Calculated properties

Crystal & Symmetry & System & Functional & E_form [eV per atom] & experimental value \\
\hline
SrSn2Bi & No. 166 & - & r2SCAN+rVV10 & -0.46 & - \\
YV7O19 & No. 186 & - & r2SCAN meta-GGA & -2.61 & - \\
LiCa2Ge3 & No. 69 & - & DFT (PBEsol) & -0.56 & - \\
Ca3Cd2O5 & No. 12 & - & r2SCAN+rVV10 & -2.51 & - \\
Hf3CN2 & No. 71 & - & r2SCAN meta-GGA & -1.68 & - \\
NiPd & R-3m & - & r2SCAN meta-GGA & 0.05 & - \\
Pb5V3O12F & P-1 & no spin & r2SCAN+U & -2.06 & - \\
K2Zn3H8 & No. 14 & - & r2SCAN meta-GGA & -0.17 & - \\
B2 rhodium aluminide & - & - & r2SCAN meta-GGA & -1.17 & formation enthalpy -212.7 kJ/mol (powder, direct synthesis calorimetry) \\
Y16Pt7Ge8 & Pm & - & r2SCAN meta-GGA & -1.14 & - \\
ThRu2Si2 & I4/mmm & - & r2SCAN meta-GGA & -0.99 & - \\
MnGe16MoSi6O48 & P1 & - & r2SCAN meta-GGA & -2.06 & - \\
SrRh3O6 & No. 11 & - & DFT (PBEsol) & -1.26 & - \\
Zr2GeO6 & No. 15 & - & r2SCAN meta-GGA & -3.08 & - \\
GdFeSc30Te16Se32 & No. 25 & - & r2SCAN+rVV10 & -1.71 & - \\
MgRhIn2 & No. 63 & - & r2SCAN meta-GGA & -0.40 & - \\
Zn2PH2F3 & Pmmn & - & HSE06 hybrid DFT & -1.45 & - \\
In2AsP & No. 122 & - & r2SCAN meta-GGA & -0.38 & - \\
YSiO & No. 63 & - & DFT (PBEsol) & -2.08 & - \\
Ir3Pd13Sb16 & P2/m & - & r2SCAN meta-GGA & -0.39 & - \\
PdAs2 & Pa-3 & - & r2SCAN meta-GGA & -0.35 & - \\
PtSi2 & No. 225 & - & DFT (PBEsol) & -0.51 & - \\
NaCa14B5N15 & P4 & - & r2SCAN meta-GGA & -1.21 & - \\
Hf4Pt4InSn3 & No. 215 & - & r2SCAN meta-GGA & -1.02 & - \\
Ag4ScSn3Te8 & No. 166 & - & r2SCAN meta-GGA & -0.37 & - \\
Ti4C3N & No. 221 & - & DFT (PBEsol) & -1.19 & - \\
CaAl2ThO6 & No. 31 & - & PBE0 & -3.41 & - \\
phenakite-type Be2GeO4 & - & - & r2SCAN meta-GGA & -2.49 & - \\
NaBa2IO6 & No. 225 & - & r2SCAN+rVV10 & -2.11 & - \\
ThBi3N & P21/m & - & r2SCAN+rVV10 & -0.78 & - \\
GdNb15C16 & Im-3m & - & r2SCAN meta-GGA & -0.60 & - \\
YNi4Zn & No. 180 & - & r2SCAN meta-GGA & -0.35 & - \\